First-principles data

DFT-PBE predicts that tetragonal MgPb (P4/mmm, No. 123) (biaxially strained by +2.4% in the (001) plane) has a lattice constant a of 3.784 Å, a lattice constant c of 3.697 Å, a density of 7.263 g/cm³, a mean distance to the nearest neighbour of 3.252 Å, a shortest distance from Pb to its first shell of neighbours of 3.252 Å and a longest distance from Pb to its first shell of neighbours of 3.784 Å.
DFT-PBEsol gives tetragonal KNaMnF4 (I4mm, No. 107) a magnetic moment of 0.00 μB per atom.
vdW-DF gives orthorhombic ScBN2 (Pmma, No. 51) a volume of 10.6 Å³ per atom.
PBE0@PBE gives tetragonal BaPbHf2O6 (P4/mmm, No. 123) (biaxially strained by -3% in the (001) plane) a calculated smallest direct gap of 5.449 eV.
PBE+D3(BJ) predicts that Al2SeS (R3m) has a hole mass (harmonic mean over directions) of 0.509 m_e.
DFT-HSE06 predicts that orthorhombic BaSrHfTiO6 (Pmmm, No. 47) has a calculated band gap of 3.77 eV.
DFT (LDA) predicts that D022 TaPd3 (I4/mmm, No. 139) has a density of states within about 0.4 eV of the Fermi level of 0.413 states/eV per atom.
DFT-r2SCAN predicts that In3AlGa2P3As3 (P31m) (P31m order with 67% unlike pairs) has a volume of 24.2 Å³ per atom.
DFT-PBEsol gives CsAlF4 (I-4m2) (remark: doubtful) a mean distance to the nearest neighbour of 1.918 Å, a lattice constant a of 7.560 Å, a lattice constant c of 4.021 Å and a mean distance from the Al site to its 4 nearest neighbours of 1.696 Å.
r2SCAN0 gives rhombohedral BiNiO3 (R3c, No. 161) (ferromagnetic configuration) (remark: doubtful) a largest spin moment on one atom of 1.397 μB. Experiment gives BiNiO3 (P-1) an ordered moment of 1.76 μB (for Ni, 5 K, neutron powder diffraction).
DFT-PBE predicts that tetragonal Li6SnWS8 (P-42m, No. 111) has a density of 2.215 g/cm³, a mean distance to the nearest neighbour of 2.376 Å, a lattice constant a of 6.113 Å, a lattice constant c of 12.05 Å and a mean distance from the Sn site to its 4 nearest neighbours of 2.407 Å.
DFT-r2SCAN gives cubic PbSn (Pm-3m, No. 221) a density of states within about 0.2 eV of the Fermi level of 0.602 states/eV per atom, a mean Fermi velocity of 12.92 10⁵ m/s and an energy relative to the I-4m2 structure of 38.99 meV/atom.
DFT (LDA) predicts that orthorhombic Pb2InNbO6 (Amm2, No. 38) has a formation energy of -2.12 eV per atom.
DFT-r2SCAN predicts that In3P2Sb (C2221) (remark: doubtful: it includes the strain energy of another functional's geometry) has a formation energy of -0.29 eV per atom.
DFT-PBEsol gives cubic Nb2C (Fd-3m, No. 227) a formation energy of -0.46 eV per atom. When Nb2C (Co2N type) is measured, the formation enthalpy is -44.5 kcal/mol, or -0.643 eV/atom (298 K).
SevenNet-l3i5 (machine-learned potential) gives rhombohedral LiAlTe2 (R-3m, No. 166) a lowest optical phonon at the zone centre (negative if imaginary) of 49.87 cm⁻¹.
revPBE gives a 2D form of MoZrS4 a calculated band gap of 0.00 eV.
DFT-r2SCAN predicts that a 2D form of Hf2Ti2S4TeSe3 (uniaxial strain of +0.75% parallel to the shortest primitive vector) (remark: doubtful) has an ionization energy of 5.67 eV.
rev-vdW-DF2 predicts that rhombohedral GaPSe3 (R-3, No. 148) has a formation energy of -0.16 eV per atom.
DFT-PBEsol gives tetragonal Ge5C (I-4m2, No. 119) a density of states within about 0.2 eV of the Fermi level of 0.112 states/eV per atom.
GLLB-SC predicts that hexagonal Zn3SeTe2 (P63mc, No. 186) has a hole mass (harmonic mean over directions) of 0.239 m_e.
DFT-PBE predicts that hexagonal Zr5FeSb3 (P63/mcm, No. 193) has a formation energy of -0.63 eV per atom.
rev-vdW-DF2 predicts that monoclinic NiP2SnSe6 (C2, No. 5) has a largest spin moment on one atom of 1.010 μB.
PET-OMat-S (machine-learned potential) predicts that body-centered tetragonal ZnO (-1.5% axial strain in the [100] direction) (remark: without LO-TO splitting) has a highest zone-center phonon of 553 cm⁻¹. Experimentally, unstrained ZnO (P63mc) has a highest zone-centre phonon of 551.7 cm⁻¹ (single crystal, 10 K, inelastic neutron scattering).
PBE+D3 gives LuIn3 (Pm-3m) (-3.6% biaxial strain in the (001) plane) (remark: doubtful) a mean Fermi velocity of 6.848 10⁵ m/s.
DFT-PBE predicts that a sheet of NbReS4 has a calculated smallest direct gap of 1.528 eV.
HSE06@PBE predicts that rhombohedral GaAlO3 (R32, No. 155) has a calculated smallest direct gap of 5.973 eV. In experiments on GaAlO3 (alloy, R-3c), the band gap is 6.45 eV (film, XPS energy-loss onset).
PET-OMat-S (machine-learned potential) predicts that Hf3ZrC4 (R-3m) (-0.75% uniaxial strain along [0001]) has a volume of 12.6 Å³ per atom.
DFT-PBEsol gives CuBS2 (I-42d) (-1.2% biaxial strain in the (001) plane) a lattice constant a of 4.887 Å, a lattice constant c of 9.128 Å, a density of 4.220 g/cm³, a mean distance to the nearest neighbour of 2.007 Å, a shortest distance from S to its first shell of neighbours of 1.934 Å and a longest distance from S to its first shell of neighbours of 1.934 Å. Experimentally, unstrained CuBS2 (I-42d) has a = 5.044, c = 8.947 Å (powder X-ray diffraction).
HSE06@PBE predicts that rhombohedral Zr3Ge3N8 (R3, No. 146) (biaxially strained by +1% in the (0001) plane) has a calculated band gap of 3.23 eV.
DFT-HSE06 predicts that trigonal Sn2SSe3 (P3m1, No. 156) has a calculated smallest direct gap of 1.621 eV.
PBE+U predicts that monoclinic Na3NiP2O8 (C2/c, No. 15) has a formation energy of -2.34 eV per atom.